Ge1 La1 Pd1 Sn1 (space group Cmcm, No. 63)
functional: r²SCAN
volume: 23.5 Å³ per atom

Al1 Y5 Zn2 (space group I4/mcm, No. 140)
functional: r²SCAN
volume: 26.0 Å³ per atom

B1 Fe1 Nb1 (space group Pnma, No. 62)
functional: r²SCAN
volume: 11.3 Å³ per atom
experiment: B1 Fe1 Nb1 (P-62m): volume 11.22 Å³/atom (diffraction)

Mn3N (space group P6322)
functional: r²SCAN
volume: 11.8 Å³ per atom

Al2 Li1 Pd1 (space group Fm-3m, No. 225)
functional: r²SCAN
volume: 13.9 Å³ per atom
experiment: volume 13.81 Å³/atom (diffraction)

Cu1 In1 Nb1 Zn1 (space group Pmmm, No. 47)
functional: r²SCAN
volume: 16.1 Å³ per atom

Al1 Ga5 Zn6 (space group C2/m, No. 12)
functional: r²SCAN
volume: 16.0 Å³ per atom

Co2 Ni3 Se8 (space group C2/m, No. 12)
functional: r²SCAN
volume: 17.7 Å³ per atom

Au1 Rh2 Sc4 (space group R-3m, No. 166)
functional: r²SCAN
volume: 19.2 Å³ per atom

Cu4 Hf3 Si4 (space group Immm, No. 71)
functional: r²SCAN
volume: 14.8 Å³ per atom

Y4Cu2S (space group C2/m)
functional: r²SCAN
volume: 23.7 Å³ per atom

L21 SmCu2In
functional: r²SCAN
volume: 18.5 Å³ per atom
experiment: volume 19.07 Å³/atom (diffraction)

Au1 Ir2 Zn3 (space group Cmmm, No. 65)
functional: r²SCAN
volume: 14.1 Å³ per atom

In1 Rh1 Zr1 (space group Pnma, No. 62)
functional: r²SCAN
volume: 19.4 Å³ per atom

MoO3 (molybdic oxide) (space group P6_3/m, No. 176)
functional: r²SCAN
volume: 15.4 Å³ per atom
experiment: MoO3 (Pnma): volume 12.69 Å³/atom (diffraction)

Cr2 Fe2 Ge1 Mn2 Si1 (space group P-4m2, No. 115)
functional: r²SCAN
volume: 13.0 Å³ per atom